Simulation summary

HSE gives KYRuH₆ in F4̄3m, No. 216 a bulk elastic modulus of 63 GPa.
r²SCAN predicts that RuCu₂Al₂ in Cm, No. 8 has an intrinsic resistivity at 300 K of 32.2 μΩ·cm.
GGA-PBEsol predicts that wolframite-type MgMoO₄ (at 6 GPa) has a calculated min. direct gap of 2.651 eV. Experimentally, MgMoO4 (C2/m) at ambient pressure has a band gap of 4.97 eV (single crystal, optical absorption edge).
sX-LDA gives YSeI in Pmmn, No. 59 (-3% biaxial strain in the (001) plane, other dimensions held) a calculated min. direct gap of 2.340 eV, a strain energy of 20.98 meV per atom and an average in-plane stress (tensile positive) of -3.512 GPa.
PET-OMAD-S (machine-learned potential) predicts that GaB₃Sb₂As₂ in Cm, No. 8 has a softest optical mode frequency at q = 0 (negative if unstable) of 68.36 cm^-1.
HSE06+D3 gives Kr in P6₃/mmc, No. 194 (at 3 GPa) a V/N of 35.4 Å³ per atom.
PET-OMAD-S (machine-learned potential) gives ScYAlN3 in P-3m1 a C44 of 113.2 GPa, a Poisson's ratio (Hill) of 0.235, a vL (polycrystal) of 8.486 km s⁻¹, a S-wave velocity of the polycrystalline material of 4.994 km s⁻¹ and an elastic Debye temperature θD of 736.2 K.
LAK predicts that LaScCuSi₂ in I4̄m2, No. 119 has a density of states N(E) averaged over approximately EF ± 0.2 eV of 0.486 states/eV per atom.
GGA-PBEsol gives NbCu in P6₃/mmc, No. 194 (remark: without LO-TO splitting) a highest Γ-point phonon frequency of 335 cm^-1.
PET-OMAD-S+D3(BJ) (machine-learned potential) predicts that BeZnSe₂ in Pmc2₁, No. 26 has a V/N of 18.9 Å³ per atom.
TASK predicts that GaAlAsN in P3m1, No. 156 has a density of states N(E) averaged over approximately EF ± 0.2 eV of 0.050 states/eV per atom.
PET-MAD-S 1.6+D3(BJ) (machine-learned potential) gives PbCd₄TeSe₄ in Cm, No. 8 a bulk elastic modulus of 27 GPa.